Simulation summary

Calculations on alpha-AgGaO₂ with DFT-PBEsol yield a length of lattice vector a of 2.987 Å, a lattice constant c of 18.55 Å, a calculated density of 7.286 g cm⁻³, a mean nearest-neighbour distance of 2.019 Å, a minimum first-shell distance around Ga of 1.997 Å and a largest Ga–ligand distance in the first coordination shell of 1.997 Å. Measurements on it find a = 2.989, c = 18.534 Å (3-layer polytype, powder).
With DFT (r2SCAN), we obtain for Ti4C2AsSe [P-6m2] a length of lattice vector a of 3.239 Å, a lattice constant c of 11.75 Å, a calculated density of 5.747 g cm⁻³ and a mean nearest-neighbour distance of 2.284 Å.
Calculations on Cl₃F [Cmc2₁] with HSE06+D3 yield a length of lattice vector a of 7.125 Å, a cell length b of 8.473 Å, a lattice constant c of 7.585 Å, a calculated density of 1.818 g cm⁻³ and a mean nearest-neighbour distance of 1.808 Å.
Calculations on CdZn3Se2Te2 [Pm] (-1.2% biaxial strain in the (010) plane) with hybrid DFT (HSE06) yield a length of lattice vector a of 7.296 Å, a cell length b of 4.306 Å, a lattice constant c of 7.322 Å, a calculated density of 5.531 g cm⁻³, a mean nearest-neighbour distance of 2.524 Å and a minimum first-shell distance around Se of 2.443 Å.
Calculations on Mo5RuPtAl [Pmm2] with DFT-PBEsol yield a length of lattice vector a of 4.892 Å, a cell length b of 4.911 Å, a lattice constant c of 4.945 Å, a calculated density of 11.22 g cm⁻³ and a mean nearest-neighbour distance of 2.484 Å.
Calculations on the cesium terbium sulfide CsTbS₂ [P6₃/mmc] with DFT-PBEsol yield a length of lattice vector a of 4.054 Å, a lattice constant c of 15.80 Å, a calculated density of 5.256 g cm⁻³ and a mean nearest-neighbour distance of 2.922 Å. Measurements on CsTbS2 (P63/mmc) find a = 4.102 Å.
With DFT (r2SCAN), we obtain for CsKWO₂F₄ [Cm] (biaxial ε_∥ = +1.5%, (001) plane) a length of lattice vector a of 11.09 Å, a cell length b of 6.054 Å, a lattice constant c of 4.945 Å, a calculated density of 4.644 g cm⁻³, a mean nearest-neighbour distance of 2.103 Å and a minimum first-shell distance around O of 1.789 Å.
With DFT (r2SCAN), we obtain for the gallium aluminum phosphide GaAl₅P₆ [C222] a length of lattice vector a of 5.475 Å, a cell length b of 16.42 Å, a lattice constant c of 5.475 Å, a calculated density of 2.634 g cm⁻³ and a mean nearest-neighbour distance of 2.370 Å.
Calculations on the niobium sulfide NbS₂ [R-3m] (at a pressure of 0.5 GPa) with r2SCAN+D3(BJ) yield a length of lattice vector a of 3.363 Å, a lattice constant c of 17.96 Å, a calculated density of 4.446 g cm⁻³, a mean nearest-neighbour distance of 2.470 Å, a minimum first-shell distance around S of 2.470 Å and a largest S–ligand distance in the first coordination shell of 2.470 Å. Measurements on NbS2 (phase not stated) at ambient pressure find a density of 4.4 g/cm³.
Calculations on the zirconium platinum selenide ZrPt₂Se₆ [P-3m1] with r2SCAN+D3(BJ) yield a length of lattice vector a of 3.737 Å, a lattice constant c of 16.75 Å, a calculated density of 7.831 g cm⁻³ and a mean nearest-neighbour distance of 2.569 Å.
With r2SCAN+D3(BJ), we obtain for bulk Janus 3R-MoSSe (at a pressure of 6 GPa) a length of lattice vector a of 3.190 Å, a lattice constant c of 17.82 Å, a calculated density of 6.567 g cm⁻³, a mean nearest-neighbour distance of 2.425 Å, a minimum first-shell distance around Se of 2.501 Å and a largest Se–ligand distance in the first coordination shell of 2.501 Å.
Calculations on RuCo4Al5 [P4/mmm] with DFT (r2SCAN) yield a length of lattice vector a of 2.863 Å, a lattice constant c of 14.28 Å, a calculated density of 6.692 g cm⁻³ and a mean nearest-neighbour distance of 2.467 Å.
With hybrid DFT (HSE06), we obtain for LaMnSbO₆ [P312] a length of lattice vector a of 5.112 Å, a lattice constant c of 5.216 Å, a calculated density of 5.791 g cm⁻³ and a mean nearest-neighbour distance of 1.968 Å.
Calculations on the barium magnesium zirconium selenide BaMgZrSe₄ [P4/nbm] with DFT (r2SCAN) yield a length of lattice vector a of 8.280 Å, a lattice constant c of 6.658 Å, a calculated density of 4.138 g cm⁻³, a mean nearest-neighbour distance of 2.681 Å, a minimum first-shell distance around Mg of 2.620 Å and a largest Mg–ligand distance in the first coordination shell of 2.620 Å.
With DFT (r2SCAN), we obtain for vacancy-ordered double perovskite Cs₂PbCl₆ a length of lattice vector a of 10.54 Å, a calculated density of 3.891 g cm⁻³ and a mean nearest-neighbour distance of 2.810 Å. In experiments on it, a = 10.42 Å (K2PtCl6 type).
Calculations on ZnGeSe₂ [R3m] with r2SCAN+rVV10 yield a length of lattice vector a of 3.926 Å, a lattice constant c of 21.28 Å, a calculated density of 5.190 g cm⁻³ and a mean nearest-neighbour distance of 2.498 Å.